Calculated properties

Calculations on TiNb2Si6 (space group C222) with PBE yield a computed bandgap energy of 0.00 eV.
With r2SCAN, we obtain for titanium orthosilicate (space group I4_1md) a m_e* of 2.23 mₑ.
With PET-OMat-S (machine-learned potential), we obtain for Ag3In5Sn3Sb (space group Amm2) (remark: doubtful: it relaxed to a cell whose proportions differ from the given one's by over 8%) a formation energy from the elements of 0.02 eV/atom.
With SCAN, we obtain for MnTaNbO6 (space group P42nm) (on the lattice of MgTaNbO6) a magnetic moment per atom of 0.56 Bohr magnetons per atom.
With LDA, we obtain for rock salt indium antimonide (space group Fm-3m) ((001) plane strained biaxially by +1.5%) a lowest optical phonon frequency at Γ (imaginary shown as negative) of 90.57 1/cm.
Calculations on Al2RuFeO6 (space group R3) ((0001) plane strained biaxially by +0.75%) with PET-OMat-S (machine-learned potential) yield a volume of 10.0 Å^3/atom.
Measurements on unstrained CsAuI3 (tetragonal distorted perovskite, I4/mmm) find a = 8.285, c = 12.085 Å (single crystal, 298 K, single-crystal X-ray diffraction). Calculations on tetragonal CsAuI3 (space group I4/mmm) ((100) plane strained biaxially by +2.4%) with PBE yield a cell length c of 12.81 Å, a density of 5.106 g cm⁻³, an avg. NN distance r_NN of 2.975 Å, a shortest I–X distance (X in the first shell) of 2.620 Å, a longest I–neighbour distance in the first coordination sphere of 2.696 Å and a strain perpendicular to the (100) plane of -1.696 %.
Calculations on TiMo5 (space group P4/mmm) (ε = +2% along [100], all other strain components zero) with PBE yield a strain energy of 6.804 meV per atom and a stress along the uniaxial loading direction (positive for tension) of 7.468 GPa.
With PBE, we obtain for Sn2FeH6 (space group Fm-3m) (remark: without LO-TO splitting) a highest phonon wavenumber at q = 0 (without LO–TO splitting) of 1540 1/cm.
With PET-OMat-S (machine-learned potential), we obtain for CeOTe (space group P3m1) ((11-20) plane strained biaxially by -1.6%) a volume of 24.9 Å^3/atom.
Experiment gives SiC (P63mc) an electron mass of 0.36 m_e (4H, conductivity). Calculations on 4H-SiC (space group P63mc) with SCAN yield a m_e* of 0.35 mₑ.
With PBE, we obtain for Nb3CN2 (space group Immm) a volume of 11.0 Å^3/atom.
Calculations on TaNbC2 (space group P3m1) with WC yield a computed bandgap energy of 0.00 eV.
Calculations on Hg2SSe (space group R-3m) with PET-OMat-S (machine-learned potential) yield a polycrystalline shear modulus in the Voigt-Reuss-Hill approximation of 20.70 GPa, a Hill-averaged Young's modulus of 55.62 GPa, an elastic stiffness c11 of 86.34 GPa, an elastic stiffness c12 of 46.84 GPa, an elastic stiffness c13 of 45.25 GPa and an elastic stiffness c33 of 86.95 GPa.
Calculations on CaAl2ZrO6 (space group R32) (at 4.5 gigapascals) with PBE yield a m_e* of 2.10 mₑ.
Calculations on Fe2HF (space group P-4m2) (at 6 gigapascals) with PBEsol yield an electronic density of states near the Fermi level (within about 0.2 eV) of 0.695 states/eV per atom, an average Fermi velocity of 2.460 10⁵ m/s, a spin polarization P close to the Fermi level of -78.12 % and a maximum local spin moment of 2.671 μ_B.
In experiments on WMoS2Se2 (alloy, P63/mmc), the optical gap is 1.74 eV (nanostructure, UV-Vis absorbance). Calculations on WMoS2Se2 (space group Cm) ((100) plane strained biaxially by -1.5%) with GFN1-xTB (tight binding) (remark: doubtful: it relaxed to a cell whose proportions differ from the given one's by over 8%) yield a computed smallest direct gap of 1.477 eV.
Calculations on AgLi2Sb (space group Fm-3m) with MACE-MPA-0 (machine-learned potential) yield an elastic stiffness c11 of 43.19 GPa, an elastic stiffness c12 of 46.78 GPa and an elastic stiffness c44 of 38.32 GPa.
With r2SCAN, we obtain for rhombohedral Sb (space group R-3m) (remark: doubtful) an electronic density of states near the Fermi level (within about 0.4 eV) of 0.127 states/eV per atom.
In experiments on NaTaO3 (perovskite, Pnma), the band gap is 4.0 eV (approximate). With PBEsol, we obtain for cubic perovskite sodium tantalate a computed smallest direct gap of 2.971 eV.
With PBEsol, we obtain for a sheet of HfS2 a m_e* of 0.40 mₑ.
Calculations on Pt6GaPb (space group P4/mmm) ((100) plane strained biaxially by +1%) with r2SCAN yield a cell length c of 8.104 Å, a density of 18.53 g cm⁻³, an avg. NN distance r_NN of 2.753 Å, a shortest Pb–X distance (X in the first shell) of 2.829 Å, a longest Pb–neighbour distance in the first coordination sphere of 2.956 Å and a strain perpendicular to the (100) plane of -1.323 %.
Calculations on Cs3AgS (space group P6_3/mmc) with SevenNet-l3i5 (machine-learned potential) (remark: doubtful: it relaxed to a cell whose proportions differ from the given one's by over 8%) yield a formation energy from the elements of -0.46 eV/atom.
With PBE, we obtain for LaScNb2O8 (space group C2) a density of 5.428 g cm⁻³, an avg. NN distance r_NN of 1.962 Å, a unit-cell parameter a of 7.104 Å, a lattice parameter b of 11.14 Å, a cell length c of 5.123 Å and an angle β between the conventional lattice vectors a and c of 131.3 degrees.
With MS2, we obtain for Mn6MgInC2 (space group Fm-3m) (NM calculation) an electronic density of states near the Fermi level (within about 0.2 eV) of 0.796 states/eV per atom and a ΔE vs. FM start of 349.9 meV per Mn atom.
With PET-MAD-S 1.6 (machine-learned potential), we obtain for Ca2Si3C (space group R32) a volume of 17.7 Å^3/atom.
Calculations on B2 TiRu with PBE yield a compression modulus of 215 GPa.
With PBEsol, we obtain for GaAl4P4As (space group R3m) a formation energy from the elements of -0.51 eV/atom.
Calculations on Sr2HfTiO6 (space group P4/mmm) with PBE yield a unit-cell parameter a of 5.707 Å, a cell length c of 4.069 Å, a density of 6.236 g cm⁻³, an avg. NN distance r_NN of 2.162 Å, a shortest Hf–X distance (X in the first shell) of 2.034 Å and a longest Hf–neighbour distance in the first coordination sphere of 2.074 Å.
Calculations on ScGeGaTe4 (space group I-4m2) with PET-MAD-S 1.6 (machine-learned potential) yield a volume of 28.3 Å^3/atom.
Calculations on Ta2NbN3 (space group P6_3/mmc) with PET-OMat-S (machine-learned potential) yield a compression modulus of 317 GPa.
Calculations on YCuMn3O8 (space group P3m1) with PBE+U yield a magnetic moment per atom of 0.69 Bohr magnetons per atom.